Calculated properties

| crystal | space group | case | theory | remark | result | lab value |
|---|---|---|---|---|---|---|
| Zn3TeS2 | Cmc21 | (110) surface | the study of adsorption in HSE06 (starting from r2SCAN's structures) | - | HSE06 ΔE_ads(H) 1.76 eV | - |
| F40 Ga7 Sn8 W1 | P-1 | - | r2SCAN | - | calculated E_gap 1.43 eV | - |
| Te5 Y2 | P4/nmm | - | r2SCAN | - | formation energy from the elements -1.19 eV per atom | - |
| Br6 Hf1 In2 | R-3 | (0001) facet | r2SCAN+rVV10 | - | E_vac − E_CBM (semilocal DFT) 3.72 eV; VBM depth below vacuum (semi-local functional) 6.49 eV | - |
| Y6Bi17CrO36 | P1 | - | r2SCANh | the magnetic order is undecided | net magnetic moment μ 0.05 μB per atom | - |
| As26 Ga27 N1 | P1 | - | r2SCAN | - | bulk modulus 74 GPa | - |
| YTiGe | I4/mmm | - | r2SCAN+rVV10 | - | formation energy from the elements -0.83 eV per atom | - |
| Co1 Ge3 Mn2 | Cmmm | - | r2SCAN | - | formation energy from the elements -0.08 eV per atom | - |
| W5Si3 (pentatungsten trisilicide) | I4/mcm | (1 1 2) facet | r2SCAN | - | surface energy σ 2.07 J m-2 | - |
| K2Zn3SiAs4 | C222 | - | r2SCAN+rVV10 | - | cell volume per atom 22.8 Å^3/atom | - |
| ScMoO2 | P2/c | - | r2SCAN+rVV10 | - | largest site-resolved magnetic moment 1.55 μB; magnetisation μ_0M 0.00 T; magnitude of the spin polarization at the Fermi level 0.00 %; min(E_non-FM) − E_FM -268 meV per magnetic atom | - |
| As1 Cu1 Ge1 Se1 | R3m | (0001) facet | r2SCAN | - | H adsorption energy (r2SCAN) 0.21 eV | - |
| sudburyite (PdSb) | P63/mmc | - | r2SCAN+rVV10 | - | calculated density 9.31 g cm⁻³; decomposition energy (negative if stable) -28 meV/atom; atomization energy per atom 4.05 eV per atom; DOS at E_F 0.40 per eV per atom | density = 9.41 g/cm³ (sudburyite, calculated from X-ray cell) |
| Li2 P2 Sr1 | I4/mmm | - | an optimally tuned hybrid (PBE-based, with a spin-orbit correction) | - | calculated E_g,dir − E_g,fund (OT hybrid functional) 0.76 eV | - |
| Zr5Sb3S | P63/mcm | (10-12) surface | r2SCAN | - | E_vac − E_F 3.56 eV | - |
| Ce1 Ru1 Sn1 | C2/m | (1 0 0) facet | r2SCAN | - | E_vac − E_F 3.89 eV | - |
| V5Se4 | I4/m | no spin | r2SCAN | - | calculated density 6.61 g cm⁻³; atomization energy per atom 4.45 eV per atom; DOS at E_F 0.726 per eV per atom | - |
| Li1 Mg1 Sn1 | F-43m | - | r2SCAN | - | cell volume per atom 24.9 Å^3/atom | - |
| Cd1 Cu2 Ge1 Se2 Te2 | Fmm2 | (1 0 0) facet | r2SCAN | - | surface energy σ 0.40 J m-2 | - |
| PrCuGe2 | Cmcm | (131) surface | r2SCAN | on (131), N next to Cu and Pr, H to Ge | DFT-r2SCAN energy of side-by-side NH3 dissociation products -0.29 eV | - |
| Ag6GeO4(SO4) | I41/amd | Sc on Ge's site | r2SCAN, against HSE06's band edges | - | acceptor CTL w.r.t. VBM 0.26 eV; depth of the defect's deepest level from the nearer band edge 0.26 eV; peak emission energy E_em of the defect 0.31 eV; classical capture barrier 0.11 eV | - |
| In1 Ir1 O4 | Cmmm | - | r2SCAN | - | formation energy from the elements -1.22 eV per atom | - |
| Ag2CuPS4 | I-4 | - | HSE06 | - | formation energy from the elements -0.32 eV per atom | - |
| Co1 Gd1 Si2 | Amm2 | - | r2SCAN | - | formation energy from the elements -0.56 eV per atom | - |
| Cu2 Ni15 Y2 | R-3m | (10-11) facet | r2SCAN | - | surface energy σ 2.04 J m-2 | - |
| Al6 Fe1 | Cmcm | - | r2SCAN | - | G 67 GPa; modulus of elasticity in tension 169 GPa | - |
| HfS3 (hafnium trisulfide) | P2_1/m | - | r2SCAN+rVV10 | - | net magnetic moment μ 0.00 μB per atom | - |
| B2 Mo1 Ni1 | Pnma | - | r2SCAN | - | cell volume per atom 9.1 Å^3/atom | - |
| Cd1 Cs1 Lu1 Se3 | Cmcm | neutral selenium monovacancy | r2SCAN+rVV10 | - | M_tot(with vacancy) − M_tot(pristine) 0.00 μB | - |
| Be8 Cd7 P32 Pb1 Sn16 | P-4 | (0 0 1) facet | r2SCAN | - | surface energy σ 0.79 J m-2 | - |
| Fe9 Ti2 Y1 | R-3m | - | r2SCAN | - | G 85 GPa; modulus of elasticity in tension 212 GPa | - |
| Na4Ti5O12 | C2/m | - | r2SCAN | - | cell volume per atom 12.4 Å^3/atom | Na4Ti5O12 (P3): volume = 11.15 Å³/atom (295 K, diffraction) |